In experiments on unstrained AlSb (zincblende, F-43m), the band gap is 1.58 eV (300 K). AlSb (F-43m) (-1% biaxial strain in the (111) plane) was studied in HSEsol, where its theoretical energy band gap equals 1.62 eV. In experiments on unstrained Li2Te (Fm-3m), the volume is 22.93 Å³/atom (diffraction). antifluorite lithium telluride (Fm$\bar{3}$m) (-1% biaxial strain parallel to (001)) was studied in r²SCAN, where its cell volume per atom equals 22.7 Å3/atom. orthorhombic Ni5 Pt1 (Cmmm) (keeping the CoNi$_5$ lattice) was studied in HSEsol, where its DOS within ~0.2 eV of E$_F$ equals 0.319 states/eV per atom, its electron spin polarization in an energy window around E$_F$ equals -32.13 % and its largest local magnetic moment (spin contribution) equals 1.028 Bohr magnetons. Within HSE06, monoclinic ordered Mg$_{0.5}$Cd$_{0.5}$S (Pc) is found to have a theoretical energy band gap of 2.83 eV. trigonal Cd2 Mg1 S1 Se2 (P3m1) was studied in LDA (remark: doubtful: the gap is so narrow that the bands may be crossed or inverted), where its theoretical energy band gap equals 0.02 eV. L12-ordered Fe$_3$Pt was studied in PBEsol (remark: without LO-TO splitting), where its highest optical phonon frequency at Γ equals 291 cm⁻¹. orthorhombic ordered In$_{0.5}$Ga$_{0.5}$As (Pmc2$_1$) was studied in LDA, where its formation energy equals -0.25 eV/atom. Within Stillinger-Weber (force field), rhombohedral ordered Cd$_{0.4}$Hg$_{0.4}$Zn$_{0.2}$S (R3m) (+0.75% biaxial strain parallel to (0001)) is found to have a lowest optical-branch frequency at the BZ center (negative for an imaginary mode) of 39.60 cm⁻¹. AlB2-type zirconium diboride (shear strain of +4.5% between the [11$\bar{2}$0] and [1$\bar{1}$00] directions) was studied in SOGGA, where its lowest optical-branch frequency at the BZ center (negative for an imaginary mode) equals 450.1 cm⁻¹. La2NiPtBi2 (P-4m2) was studied in r²SCAN, where its frequency of the highest optical mode at Γ in the computed cell equals 156.2 cm⁻¹ and its ΔH$_{mix}$ relative to LaNiBi (F$\bar{4}$3m) and LaPtBi (F$\bar{4}$3m) equals 10.55 meV/atom. In the lab, AlN (phase not stated) shows a band gap of 6.2 eV (298 K, second group's measurement, ±0.1 eV, optical absorption). AlN (R3m) was studied in N12, where its theoretical energy band gap equals 3.80 eV. monoclinic C1 Cl1 O2 Pb1 (C2/m) (-1% biaxial strain parallel to (010)) was studied in MACE-MPA-0 (machine-learned potential), where its ΔE vs. the undeformed cell equals 0.376 meV/atom and its average of the two in-plane principal stresses (tension taken as positive) equals -0.366 GPa.